{"compound": "rhombohedral LiCuBi2O6", "space_group": "R32", "method": "MACE-MPA-0 (machine-learned potential)", "volume per atom [Å^3/atom]": 13.3}
{"compound": "GeSn5N8", "space_group": "Pm", "method": "GGA-PBEsol", "volume per atom [Å^3/atom]": 15.6}
{"compound": "rock-salt NaBr", "method": "r²SCAN", "volume per atom [Å^3/atom]": 26.4, "experiment": "volume = 26.64 Å³/atom (diffraction)"}
{"compound": "AlSb", "method": "PET-OMat-S (machine-learned potential)", "volume per atom [Å^3/atom]": 30.2, "experiment": "volume = 28.86 Å³/atom (diffraction)"}
{"compound": "rhombohedral AuInSn", "space_group": "R-3m", "method": "GGA-PBEsol", "volume per atom [Å^3/atom]": 24.0}
{"compound": "orthorhombic TaMo4", "space_group": "Fmmm", "method": "DFT-LDA", "volume per atom [Å^3/atom]": 15.5}
{"compound": "orthorhombic VWSi4", "space_group": "Cmmm", "method": "GGA-PBEsol", "volume per atom [Å^3/atom]": 13.1}
{"compound": "monoclinic Sb4SeS3Te2", "space_group": "Pm", "method": "PBE+D3(BJ)", "volume per atom [Å^3/atom]": 26.7}
{"compound": "alpha-Ga", "method": "CHGNet 0.3.0 (machine-learned potential)", "remark": "doubtful: it relaxed to a cell whose proportions differ from the given one's by over 8%", "volume per atom [Å^3/atom]": 20.6, "experiment": "volume = 19.47 Å³/atom (diffraction)"}
{"compound": "orthorhombic Mg2CdO3", "space_group": "Immm", "method": "GGA-PBEsol", "volume per atom [Å^3/atom]": 10.7}
{"compound": "monoclinic Sn2PbSi5", "space_group": "Pm", "method": "GGA-PBE", "volume per atom [Å^3/atom]": 26.5}
{"compound": "tetragonal AuIn", "space_group": "P4/mmm", "method": "PET-OMAD-S (machine-learned potential)", "volume per atom [Å^3/atom]": 19.9}
{"compound": "rhombohedral AlInN2", "space_group": "R3m", "method": "GGA-PBEsol", "volume per atom [Å^3/atom]": 12.9}
{"compound": "monoclinic LiSn2As2", "space_group": "C2/m", "method": "r²SCAN", "volume per atom [Å^3/atom]": 23.8}
{"compound": "rhombohedral Sb2SeTe2", "space_group": "R3m", "method": "PET-OMat-S+D3(BJ) (machine-learned potential)", "volume per atom [Å^3/atom]": 29.8, "experiment": "Sb2SeTe2 (R-3m): volume = 30.32 Å³/atom (302 K, diffraction)"}
{"compound": "monoclinic Ta2Nb2CN3", "space_group": "C2/m", "method": "MACE-MPA-0 (machine-learned potential)", "volume per atom [Å^3/atom]": 10.9}